First-principles data

We ran DFT-HSE06 on Cd4Zn3S5Te2 (R3m) (+1% biaxial strain in the (0001) plane) and found that its computed direct gap E_g,dir is 0.550 eV, its strain energy E_s is 1.516 meV atom⁻¹ and its average in-plane stress (tensile positive) is 0.934 GPa.

When orthorhombic Cd1 Mg1 O2 (Pmmn, no. 59) (same cell size and shape as MgZnO2) is calculated with DFT-PBEsol, the computed direct gap E_g,dir is 2.503 eV.

We ran DFT-HSE06 on BaSeI (Immm) and found that its computed direct gap E_g,dir is 3.093 eV.

When rhombohedral Cd1 Se2 Te3 Zn4 (R3m, no. 160) is calculated with r²SCAN+D3(BJ), the computed direct gap E_g,dir is 1.140 eV.

When sphalerite ZnSe (pressurized to 2 GPa) is calculated with DFT-HSE06, the computed direct gap E_g,dir is 2.504 eV. As measured, ZnSe (cubic, F-43m) at ambient pressure has a band gap of 2.67 eV (300 K).

We ran DFT-HSE06 on B1 KF (+0.8% equibiaxial strain in (111)) and found that its computed direct gap E_g,dir is 8.026 eV, its strain energy E_s is 0.265 meV atom⁻¹ and its average in-plane stress (tensile positive) is 0.411 GPa. Experimentally, unstrained KF (rocksalt, Fm-3m) has a band gap of 10.7 eV.

We ran DFT (LDA) on monoclinic Ca6 S5 Se1 (C2/m, no. 12) (pressurized to 6 GPa) and found that its computed direct gap E_g,dir is 2.610 eV.

We ran DD-r²SCANH+SOC on zinc blende GaN (F-43m, no. 216) (strained +3% in shear between [110] and [001]) and found that its computed direct gap E_g,dir is 3.355 eV. As measured, unstrained GaN (zincblende, F-43m) has a band gap of 3.28 eV.

When Ba3NBi (P63/mmc) is calculated with HISS, the computed direct gap E_g,dir is 1.704 eV.

We ran DFT-PBEsol on Ga2Al2N3P (Cmm2) and found that its computed direct gap E_g,dir is 0.176 eV.

When monoclinic Ca2 Cd1 S2 Se2 Zn1 (C2, no. 5) is calculated with DSH, the computed direct gap E_g,dir is 3.615 eV.

When ZrIrAs (F-43m) (on the lattice of TiIrAs) is calculated with DFT-HSE06, the computed direct gap E_g,dir is 2.295 eV.

We ran HSE06+D3 on C5N4 (R3c) and found that its computed direct gap E_g,dir is 7.682 eV.

When Cu2CdSiSSe3 (Cm) (-1.6% uniaxial strain along [100]) is calculated with DFT-PBEsol, the computed direct gap E_g,dir is 0.524 eV.

We ran HSE12 on tetragonal Be1 Cu2 S4 Si1 (I-42m, no. 121) and found that its computed direct gap E_g,dir is 3.286 eV.

When monoclinic Al1 O4 Ta1 (P2/c, no. 13) (same cell size and shape as AlVO4) is calculated with BLYP, the computed direct gap E_g,dir is 3.913 eV.

When triclinic CuC2NH2Br (P-1, no. 2) (-2.4% equibiaxial strain in (010)) is calculated with HSE06+D3(BJ), the computed direct gap E_g,dir is 2.472 eV.

When monoclinic Al2 Cu2 S1 Se1 Te2 (C2, no. 5) (uniaxially strained by +3% along [010]) is calculated with DFT-r2SCAN, the computed direct gap E_g,dir is 1.148 eV.

When trigonal F6 In1 Na1 Sn1 (P312, no. 149) (+0.5% equibiaxial strain in (0001)) is calculated with DFT-r2SCAN, the computed direct gap E_g,dir is 3.537 eV.

When tetragonal Al2 In1 P2 Sb1 (I-4m2, no. 119) is calculated with PBEsol+D3(BJ), the computed direct gap E_g,dir is 0.869 eV.

We ran DFT-HSE06 on tetragonal Ag2 B1 Ga1 S4 (I-4, no. 82) and found that its computed direct gap E_g,dir is 2.974 eV and its direction-averaged hole mass m_h (harmonic mean) is 0.804 m0.

We ran DD-r²SCANH+SOC on triclinic O12 Pb5 Sn3 (P1, no. 1) (-0.5% equibiaxial strain in (001)) and found that its computed direct gap E_g,dir is 2.127 eV.

We ran sX-LDA on hexagonal Xe (P63/mmc, no. 194) (pressurized to 1.5 GPa) and found that its computed direct gap E_g,dir is 7.020 eV. As measured, Xe (Fm-3m) at ambient pressure has a band gap of 9.28 eV (experimental value quoted from Haensel et al.).

When trigonal Cd2 Ga2 S5 (P-3m1, no. 164) is calculated with r²SCAN+D3(BJ), the computed direct gap E_g,dir is 0.945 eV.

When monoclinic Al1 In1 N4 Sc2 (Pm, no. 6) is calculated with MN15, the computed direct gap E_g,dir is 4.667 eV.

When cubic Ba1 Mg1 Mo1 O6 Sr1 (F-43m, no. 216) is calculated with DD-r²SCANH, the computed direct gap E_g,dir is 4.282 eV.

We ran r²SCANh on cubic Hg1 K2 Se1 (Fm-3m, no. 225) and found that its computed direct gap E_g,dir is 2.629 eV.

When stishovite (SiO2) (P42/mnm) (-3% uniaxial strain along [100]) is calculated with DFT-PBEsol, the computed direct gap E_g,dir is 5.576 eV. Experiment gives unstrained SiO2 (P42/mnm) an optical gap of 8.75 eV (single crystal, 290 K, optical absorption threshold).

When tetragonal Li3 Na1 O2 (P-4m2, no. 115) is calculated with DFT-HSE06, the computed direct gap E_g,dir is 5.543 eV.

When Na2HgSiS3Te (Cm) is calculated with DFT-r2SCAN, the computed direct gap E_g,dir is 1.443 eV.

When rhombohedral B2 O6 Pt1 Sr1 (R-3, no. 148) (+2% equibiaxial strain in (11-20)) is calculated with DFT-PBEsol, the computed direct gap E_g,dir is 2.392 eV.

We ran DD-RSH-CAM on rhombohedral Au1 Cl1 I1 Na1 (R3m, no. 160) and found that its computed direct gap E_g,dir is 5.269 eV.